Computed values

According to MACE-MPA-0 (machine-learned potential), hexagonal LuCdGe [P6$_3$mc, hexagonal] (remark: doubtful: it relaxed to a cell whose proportions differ from the given one's by over 8%) has a shear modulus (Hill average) of 27.31 GPa, a Young's modulus (Hill average) of 71.47 GPa, an elastic constant C11 of 103.0 GPa, an elastic constant C12 of 54.80 GPa, an elastic constant C13 of 47.61 GPa and an elastic constant C33 of 69.40 GPa.

At the PET-OMAD-S (machine-learned potential) level, tetragonal SiGeO$_4$ [I4$_1$md, tetragonal] shows a shear modulus (Hill average) of 158.7 GPa, a Young's modulus (Hill average) of 393.6 GPa, a highest zone-centre vibration of the computed cell of 869.4 cm⁻¹, an energy of mixing from GeO2 and SiO2 in the P42/mnm structure of 24.58 meV/atom, a Poisson's ratio (Hill average) of 0.240 and a longitudinal speed of sound in a polycrystal of 9.373 km/s.

At the PET-OMAD-S (machine-learned potential) level, trigonal CaAlSiH [P3m1, trigonal] shows a shear modulus (Hill average) of 38.34 GPa, a Young's modulus (Hill average) of 93.40 GPa, an elastic constant C11 of 143.2 GPa, an elastic constant C12 of 50.45 GPa, an elastic constant C13 of 28.42 GPa and an elastic constant C33 of 56.62 GPa.

According to rev-vdW-DF2, 2H graphite (carbon) has a shear modulus (Hill average) of 114.3 GPa, a Young's modulus (Hill average) of 277.1 GPa, an elastic constant C11 of 1059 GPa, an elastic constant C12 of 192.4 GPa, an elastic constant C13 of -5.03 GPa and an elastic constant C33 of 43.31 GPa. As measured, C (P63/mmc) has a shear modulus of 9.7 GPa (graphite, polycrystal, 298 K, isotropic graphite, extrapolated to zero porosity), a Young's modulus of 1000 GPa (graphite, single crystal, whisker, tensile modulus along whisker axis), a C11 of 1060 GPa (graphite, velocity of sound), a C12 of 180 GPa (graphite, 300 K), a C13 of 15 GPa (graphite, velocity of sound) and a C33 of 36.5 GPa (graphite, velocity of sound).

According to PBEsol, zinc-blende GaAs [F-43m] (+3% biaxial strain in the (001) plane) has a shear modulus (Hill average) of 40.71 GPa, a Young's modulus (Hill average) of 99.54 GPa, an energy relative to the unstrained cell of 12.67 meV/atom, a Poisson's ratio (Hill average) of 0.222, a longitudinal speed of sound in a polycrystal of 4.716 km/s and a transverse speed of sound in a polycrystal of 2.818 km/s. Experimentally, unstrained GaAs (F-43m) has a shear modulus of 47 GPa (polycrystal, 298 K), a Young's modulus of 116 GPa, a Poisson's ratio of 0.24 and a transverse speed of sound of 3.35 km/s (300 K). Experimentally, unstrained GaAs (cubic, F-43m) has a longitudinal speed of sound of 5.2 km/s.

At the PBEsol level, hexagonal lithium borocarbide [P6$_3$/mmc, hexagonal] (uniaxially strained by +0.5% along [1-100]) shows a shear modulus (Hill average) of 135.3 GPa, a Young's modulus (Hill average) of 313.8 GPa, an energy relative to the unstrained cell of 0.338 meV/atom, a uniaxial stress, positive in tension of 3.168 GPa and a Poisson's ratio (Hill average) of 0.160.

According to PBEsol, InN [F-43m] has a shear modulus (Hill average) of 52.70 GPa, a Young's modulus (Hill average) of 139.9 GPa, an elastic constant C11 of 172.3 GPa, an elastic constant C12 of 116.3 GPa, an elastic constant C44 of 80.33 GPa and a highest zone-centre vibration of the computed cell of 560.5 cm⁻¹.

According to vdW-DF-cx, tetragonal HfSiC$_2$ [P-4m2, tetragonal] has a shear modulus (Hill average) of 40.97 GPa, a Young's modulus (Hill average) of 114.0 GPa, an elastic constant C11 of 320.6 GPa, an elastic constant C12 of 63.02 GPa, an elastic constant C13 of 131.8 GPa and an elastic constant C33 of 278.9 GPa.

At the SevenNet-l3i5 (machine-learned potential) level, Hf2ZrTiN4 [P4mm] shows a shear modulus (Hill average) of 123.2 GPa, a Young's modulus (Hill average) of 319.2 GPa, an elastic constant C11 of 418.4 GPa, an elastic constant C12 of 214.8 GPa, an elastic constant C13 of 150.6 GPa and an elastic constant C33 of 475.3 GPa.

According to PBEsol, wurtzite zinc sulfide [P6$_3$mc, hexagonal] has a shear modulus (Hill average) of 33.87 GPa, a Young's modulus (Hill average) of 88.96 GPa, an elastic constant C11 of 127.0 GPa, an elastic constant C12 of 60.75 GPa and an elastic constant C13 of 47.04 GPa. Experiment gives ZnS (P63mc) a shear modulus of 33.3 GPa (single crystal), a Young's modulus of 87.3 GPa (single crystal), a C11 of 122 GPa (single crystal, ultrasonic), a C12 of 66.3 GPa and a C13 of 50.9 GPa.

According to PET-OMAD-S (machine-learned potential), rock-salt CdS [Fm-3m] has a shear modulus (Hill average) of 35.86 GPa, a Young's modulus (Hill average) of 93.14 GPa, an energy relative to the wurtzite structure of 88.53 meV/atom, a Poisson's ratio (Hill average) of 0.299, a longitudinal speed of sound in a polycrystal of 4.532 km/s and a transverse speed of sound in a polycrystal of 2.429 km/s. Measurements on CdS (P63mc) find a shear modulus of 15 GPa, a Young's modulus of 42 GPa, a Poisson's ratio of 0.38 and a longitudinal speed of sound of 4.5 km/s (300 K). Measurements on CdS (wurtzite, P63mc) find a transverse speed of sound of 1.84 km/s.

At the PBEsol level, trigonal SiSn [P3m1, trigonal] shows a shear modulus (Hill average) of 38.14 GPa, a Young's modulus (Hill average) of 94.84 GPa, an elastic constant C11 of 119.4 GPa, an elastic constant C12 of 36.98 GPa and an elastic constant C13 of 29.05 GPa.

According to PET-OMat-S (machine-learned potential), orthorhombic Al$_3$P$_2$N [Cmc2$_1$, orthorhombic] has a shear modulus (Hill average) of 58.68 GPa, a Young's modulus (Hill average) of 148.8 GPa, a highest zone-centre vibration of the computed cell of 612.3 cm⁻¹, an energy of mixing from AlN and AlP in the P63mc structure of 106.1 meV/atom, a Poisson's ratio (Hill average) of 0.268 and a Vickers hardness (empirical estimate) of 8.860 GPa.

According to PET-OMAD-S (machine-learned potential), tetragonal Ir$_2$CuAl [P4/mmm, tetragonal] has a shear modulus (Hill average) of 100.1 GPa, a Young's modulus (Hill average) of 262.4 GPa, an elastic constant C11 of 396.2 GPa, an elastic constant C12 of 105.5 GPa, an elastic constant C13 of 192.3 GPa and an elastic constant C33 of 312.6 GPa.

According to PET-OMAD-S (machine-learned potential), trigonal YAlN$_2$ [P3m1, trigonal] has a shear modulus (Hill average) of 25.92 GPa, a Young's modulus (Hill average) of 72.78 GPa, an elastic constant C11 of 175.9 GPa, an elastic constant C12 of 85.06 GPa, an elastic constant C13 of 105.5 GPa and an elastic constant C33 of 197.1 GPa.

According to PET-OMAD-S (machine-learned potential), NbTaMo2 [Fm-3m] has a shear modulus (Hill average) of 53.96 GPa, a Young's modulus (Hill average) of 149.0 GPa, an elastic constant C11 of 317.7 GPa, an elastic constant C12 of 152.8 GPa, an elastic constant C44 of 40.36 GPa and a Poisson's ratio (Hill average) of 0.381.